Compound, Symmetry, Case, Theory, Remark, Result, measured
MgAl2 (100) surface, Cmcm, 4.2 Å film, EAM (force field), -, surface energy σ 0.83 J m⁻², -
TaMoTe4, P-6m2, "neutral tantalum monovacancy (VTa), 24-atom cell", rev-vdW-DF2, -, average outward relaxation of the first-neighbor shell around the defect 0.020 Å; largest displacement magnitude among host-lattice atoms 0.124 Å, -
SnPb2S3 (110) surface, I4/mmm, 6.0 Å film, DFT-PBE, -, mean NN distance 2.652 Å; vertical distance between the film's topmost and bottommost nuclei 2.853 Å; minimum distance between any two atoms 2.575 Å, -
BaPbO3, Imma, "neutral O vacancy (5-fold site), 30-atom cell", DFT-PBEsol, -, largest displacement magnitude among host-lattice atoms 0.181 Å, -
WTaS3Se, P3m1, "neutral tungsten monovacancy (VW), 24-atom cell", r2SCAN+D3(BJ), -, average outward relaxation of the first-neighbor shell around the defect 0.026 Å; largest displacement magnitude among host-lattice atoms 0.141 Å, -
BN (110) surface, F-43m, 12.8 Å film, DFT (LDA), -, calculated energy band gap 2.39 eV, "bulk BN (zincblende, F-43m): band gap 6.22 eV"
ordered AsSbSe0.5Te2.5, Pm, "two-dimensional (2D) nanosheet, 2 layers", PBE+D3(BJ), -, calculated energy band gap 0.40 eV, -
InAlSe3, R3c, "neutral In vacancy, 30-atom cell, from the pure elements", PET-OMAD-S (machine-learned potential), -, formation energy 3.45 eV, -
ordered In0.5Ga0.5Se, -, "lead atom occupying an indium lattice site (PbIn) in a sheet, 1 in 8", PBEsol+D3, doubtful: it includes the strain energy of another functional's geometry, ΔE_sub 1.33 eV, -
FeSi-type RuSi (001) surface, -, 21.3 Å film, DFT-HSE06, -, work function 4.76 eV, -
In3AlGaN2As3 (010) surface, Cm, 7.8 Å film, PBE+D3, -, ionization energy 5.00 eV, -
TiBiFe2O6, R3, "Pb substituting for Fe (6-fold site), 1 in 8", DFT-PBEsol, not the ground state; doubtful, ΔE_sub -0.08 eV, -
GaAlAsBi (11-20) surface, R3m, 12.6 Å film, DFT-r2SCAN, -, surface energy σ 0.42 J m⁻², -
CoPtAgAl, F-43m, "(110) surface, 4.3 Å film", MACE-MPA-0 (machine-learned potential), -, surface energy σ 1.05 J m⁻², -
AuCoAs2, P-3m1, "neutral antisite gold on the cobalt sublattice (AuCo), 36-atom cell", DFT-PBE, -, D(E) averaged from about 0.4 eV below to about 0.4 eV above EF 0.633 states/eV per atom, -
ordered TiSi0.75Ge0.25, P2/m, "neutral titanium monovacancy (VTi) (site 2 of 2), 32-atom cell", PW91, -, D(E) averaged from about 0.4 eV below to about 0.4 eV above EF 0.631 states/eV per atom, -
NiCoAl4, I422, -, MACE-MPA-0 (machine-learned potential), -, volume 13.9 A^3/atom, -
InScO3 (11-20) surface, R3c, 8.2 Å film, DFT (LDA), -, ionization energy 6.81 eV, -
TiWSi4, F222, "neutral Si vacancy (next to 5 Si, 3 Ti and 2 W), 36-atom cell", DFT-r2SCAN, -, average outward relaxation of the first-neighbor shell around the defect -0.040 Å; largest displacement magnitude among host-lattice atoms 0.151 Å, -
ordered Sb2S1.5Te1.5 (010) surface, C2/m, 4.1 Å film, DFT (LDA), -, CBM depth below vacuum 3.83 eV, -
MnZnCl4, C2/m, "two-dimensional (2D) nanosheet, 1 layer", r2SCAN+rVV10, -, CBM depth below vacuum 3.98 eV, -
Si5CGe4 (100) surface, Imm2, 3.7 Å film, DFT-PBEsol, -, CBM depth below vacuum 4.38 eV, -
wurtzite SiC, -, "phosphorus atom occupying a carbon lattice site (PC), under -0.75% of biaxial strain in the (0001) plane, 1 in 18", PBE+D3, -, calculated largest spacing between adjacent energy levels near the Fermi level 1.651 eV; calculated HOMO-LUMO gap 0.000 eV, "undoped SiC (2H, P63mc): band gap 3.3 eV (298 K, indirect, approximate)"
AgAs2 (001) surface, Pnnm, 9.1 Å film, DFT-PBE, -, mean NN distance 2.535 Å; vertical distance between the film's topmost and bottommost nuclei 7.170 Å; minimum distance between any two atoms 2.485 Å, -
Al2B4P3N3, C2, -, r2SCAN+rVV10, doubtful, D(E) averaged from about 0.4 eV below to about 0.4 eV above EF 0.177 states/eV per atom, -
YScSi2O7, C2, "neutral oxygen monovacancy (VO) (site 2 of 4), 33-atom cell, from the pure elements", DFT (LDA), doubtful: it includes the strain energy of another functional's geometry, formation energy 6.63 eV, -
AlBNP, P3m1, "neutral nitrogen monovacancy (VN), under -1% of biaxial strain in the (0001) plane (on the ordered crystal's own axes), 36-atom cell", PBE+D3, "doubtful: the moment doesn't fit the electron count, so bands are partly filled on this k-mesh", calculated largest spacing between adjacent energy levels near the Fermi level 0.287 eV; calculated HOMO-LUMO gap 0.000 eV, -
LiAgF4 (001) surface, P21/c, 4.0 Å film, rev-vdW-DF2, -, CBM depth below vacuum 7.04 eV, -
ordered Zr0.5Ti0.5Se1.5Te0.5, Pm, "neutral selenium monovacancy (VSe) (site 2 of 3), 24-atom cell", r2SCAN+rVV10, -, D(E) averaged from about 0.4 eV below to about 0.4 eV above EF 0.376 states/eV per atom, -
half-Heusler NiMnSb (110) surface, F-43m, 10.3 Å film, DFT-PBEsol, -, D(E) averaged from about 0.2 eV below to about 0.2 eV above EF 0.344 states/eV per atom; spin polarization around the Fermi energy 69.46 %; largest atomic spin magnetic moment 3.764 μB, -
Li2SrNb2O7, Cmcm, "chlorine atom occupying an oxygen lattice site (ClO) (site 1 of 4), 1 in 14", DFT-PBEsol, -, mean dopant–neighbour distance over the 3 closest atoms 2.480 Å; relative change in mean atomic volume 6.133 %, -
Al3In3Se4S2, -, sheet, HSE06@PBE, -, calculated energy band gap 2.85 eV, -